crystal  space group  case  functional  remark  result  experimental value
B1 Ca1 Mg2 N3  P63/mmc  -1% biaxial strain in the (0001) plane  HSE  -  calculated electronic band gap 0.87 eV  -
Ti3Co6Ni2Pt  C2/m  -  EAM (force field)  -  bulk modulus B 157 GPa  -
Au4 Hf1 Mn1  P4/mmm  at 4 GPa  HSE  -  lowest ω_opt(Γ) (< 0 if imaginary) 65.18 cm-1  -
Mg6In2C  P4/mmm  -  r²SCAN+rVV10  doubtful: the average over energy may be far from the value at the Fermi level itself, and can even change the other way  electronic DOS in a window of about ±0.2 eV centered on the Fermi energy 0.332 states/eV per atom  -
Ba1 O8 S1 Se1 Sr1  P3m1  +1% biaxial strain in the (10-10) plane, other dimensions held  HSE  -  calculated electronic band gap 6.13 eV  -
Cu4 Mg1 P2  P42/mnm  -  HSE  -  calculated electronic band gap 0.00 eV  -
Sc3ZrN4  Cmmm  on the lattice of Sc3TiN4  r²SCAN  -  electron-phonon coupling parameter 0.260; electronic mean free path ℓ at room temperature 20.16 nm  -
Be1 Hg1 Mg2 Te6 Zn2  C2  -  HSE12s  -  harmonic average of the effective mass of holes over crystal directions 0.345 m0; VRH shear modulus G 20.28 GPa; E_Hill 52.85 GPa; Γ-point frequency of the computational cell's topmost phonon branch 430.6 cm-1; mixing enthalpy with respect to Imm2 MgHgZnTe3 and Imm2 MgBeZnTe3 -7.213 meV per atom; νH 0.303  -
RbAlIn2Cl6  R3  -  HSE  -  me* 1.40 m0  -
orthorhombic GdScO3  -  +3% uniaxial strain along [100], other dimensions held  rigid-ion Morse (force field)  without LO-TO splitting  maximum zone-center phonon frequency (no LO-TO splitting) 691 cm-1  unstrained GdScO3 (Pnma): highest zone-centre phonon = 669 cm⁻¹ (single crystal, polarized Raman scattering at room temperature)
chalcopyrite ZnSiN2  -  -  GGA-PBEsol  -  V/N 10.2 Å³ per atom  -
Sc3GeTe2  Immm  -  PET-OMAD-S (machine-learned potential)  -  lowest ω_opt(Γ) (< 0 if imaginary) 68.52 cm-1  -
Au1 Mo1 Zr2  Fm-3m  +3% biaxial strain in the (001) plane, other dimensions held  GGA-PBEsol  -  lowest ω_opt(Γ) (< 0 if imaginary) 106.4 cm-1  -
Al2 N1 P1  P3m1  -  r²SCAN  -  V/N 14.9 Å³ per atom  -
Hf1 Pb2  Cmcm  -  GGA-PBEsol  without LO-TO splitting  maximum zone-center phonon frequency (no LO-TO splitting) 128 cm-1  -
Sr2ZrTiO6  C2/m  +0.8% biaxial strain in the (001) plane  PBE0  -  calculated electronic band gap 4.89 eV  -
Cd3 Hg1 Mg1 O5  P1  -  r²SCAN  doubtful: the gap is so narrow that the bands may be inverted  harmonic average of the effective mass of holes over crystal directions 0.244 m0  -
Be2 S2 Se3 Zn3  R3m  -  SOGGA  -  V/N 18.8 Å³ per atom  -
Al1 As3 Ga1 In2 Sb1  Cm  -  GGA-PBEsol  -  bulk modulus B 57 GPa  -
Na1 P1 Rb2  P63/mmc  -  GGA-PBEsol  -  V/N 33.0 Å³ per atom  -
InAl3P3As  Pmm2  -  GGA-PBEsol  -  V/N 22.2 Å³ per atom  -
MoFeCoSi  F-43m  -  BEEF-vdW  -  V/N 12.2 Å³ per atom  -
Ge4 Hf3 Ti1 Zr4  I-42m  on the lattice of Zr4TiNb3Ge4  r²SCAN  -  lowest ω_opt(Γ) (< 0 if imaginary) 71.84 cm-1  -
Sc3ZrSn2  P-4m2  -  GGA-PBEsol  -  V/N 22.9 Å³ per atom  -
Br1 Cl5 Li2 Sr2  P1  -  r²SCAN+rVV10  doubtful  harmonic average of the effective mass of holes over crystal directions 1.484 m0  -
Rb4 S1 Se1  P4/mmm  -  PET-MAD-S 1.6 (machine-learned potential)  -  lowest ω_opt(Γ) (< 0 if imaginary) 50.93 cm-1  -
Al1 Ba2 Nb1 O6  Fm-3m  +3% uniaxial strain along [111]  r²SCAN  -  lowest ω_opt(Γ) (< 0 if imaginary) 125.8 cm-1; orientationally averaged electronic relative permittivity εr,∞ 4.530; n∞ (orientational average) 2.128; optical birefringence (extraordinary minus ordinary) 0.014  -
δ-AuSn  P63/mmc  +0.5% uniaxial strain along [11-20]  SOGGA  doubtful: the k-mesh, or the interpolation on it, may be too coarse; without LO-TO splitting  maximum zone-center phonon frequency (no LO-TO splitting) 169 cm-1  -
AgBSe2  Cc  at 4 GPa  HSE  -  calculated minimum direct band gap 1.765 eV  -
PtS  P42/m  +1.5% biaxial strain in the (001) plane, other dimensions held  SevenNet-l3i5 (machine-learned potential)  -  lowest ω_opt(Γ) (< 0 if imaginary) 72.17 cm-1  -
Ag1 Ni1 Te1  P4/nmm  -  MACE-MPA-0 (machine-learned potential)  -  bulk modulus B 63 GPa  -
AlB4N5  I-4m2  -  evGW0@r²SCAN  -  calculated electronic band gap 4.79 eV  -